Computed values

iron(III) selenite (P6_3/m, no. 176) / BLYP (remark: in its own antiferromagnetic order) / magnetic moment per atom 0.00 μB/atom
orthorhombic caesium lead bromide / BEEF-vdW / theoretical band-gap energy 2.34 eV
Zn2Te3O8 (C2/c) / r2SCAN / lattice parameter along the a axis 12.696 Å / unit-cell parameter b 5.192 Å / c 11.833 Å / unit-cell angle β 99.71 degrees [expt.: a = 12.681, b = 5.2, c = 11.786 Å (single crystal, single-crystal X-ray diffraction, on the paper's own axes)]
Heusler Pd2ZrIn / r²SCAN+rVV10 / cell volume per atom 17.6 Å^3/atom
rock-salt CsF (Fm-3m), on the r2SCAN structure / r²SCAN with independent particles and G0W0's gap, at 589 nm / optical index n 1.47 / optical birefringence 0.000 [expt.: refractive index = 1.48 (emission peak 390 nm)]
tetragonal BiOI (P4/nmm) / HSE06, corrected for spin-orbit coupling / theoretical band-gap energy 1.91 eV [expt.: band gap = 1.75 eV (tetragonal matlockite (PbFCl type))]
KCN (Pmmn) / vdW-DF-cx / cell volume per atom 22.7 Å^3/atom
dicerium trioxide (P-3m1, no. 164), cell and ions relaxed in r2SCAN+U / PBE0 / theoretical Eg (direct) 3.76 eV [expt.: band gap = 2.4 eV (optical measurement)]
yuanjiangite (AuSn) / RPBE / lattice parameter along the a axis 4.461 Å / c 5.721 Å [expt.: a = 4.32 Å (NiAs type)]
ilmenite-type magnesium metasilicate / optB86b-vdW / shear modulus (isotropic average) 125 GPa / Young's modulus of a randomly oriented polycrystal 309 GPa / ν (polycrystalline) 0.240 / elastic stiffness c11 432 GPa / elastic stiffness c12 143 GPa / elastic stiffness c13 76.6 GPa [expt.: shear modulus = 132 GPa (single crystal, Brillouin spectroscopy at room conditions), Poisson's ratio = 0.24 (akimotoite), C11 = 457 GPa (single crystal, Brillouin spectroscopy at room conditions), C12 = 168 GPa (ilmenite, single crystal), C13 = 78 GPa (single crystal, Brillouin spectroscopy at room conditions); MgSiO3 (phase not stated): Young's modulus = 90 GPa (ceramic)]
Heusler Pd2ZrAl (Fm-3m, no. 225) / rev-vdW-DF2 / E_form -0.82 eV/atom
thorium oxide telluride (P4/nmm, no. 129), with r2SCAN cell and atomic positions / HSE06 (remark: it relaxed far from the starting structure) / theoretical Eg (direct) 1.42 eV [expt.: optical gap = 1.45 eV (at an unstated temperature, by optical absorption, on a single crystal)]